## Li2LaAlO4 (I-42m), +1.6% biaxial strain in the (110) plane
DFT (PBEsol) results
atomic volume: 11 Å3/atom

## Ge₅Si (I4̄m2, No. 119)
DFT (PBEsol) results
atomic volume: 22 Å3/atom

## Fr₂Ag₅AuS₄ (C2/m, No. 12)
DFT (PBEsol) results
atomic volume: 31 Å3/atom

## Ga₂B₄As₃Sb₃ (P3m1, No. 156)
DFT (PBEsol) results
atomic volume: 19 Å3/atom

## Zr2TaRh9 (P-3m1)
DFT (PBEsol) results
atomic volume: 15 Å3/atom

## VFe₄Pd (F4̄3m, No. 216)
r2SCAN+rVV10 results
remark: doubtful
atomic volume: 13 Å3/atom

## CoB (Pnma)
HISS results
atomic volume: 7 Å3/atom
observed: volume 7.86 Å³/atom (diffraction)

## zinc-blende GaAs (F-43m), +2.4% uniaxial strain along [111]
GFN1-xTB (tight binding) results
atomic volume: 24 Å3/atom
observed: unstrained GaAs (F-43m): volume 22.59 Å³/atom (diffraction)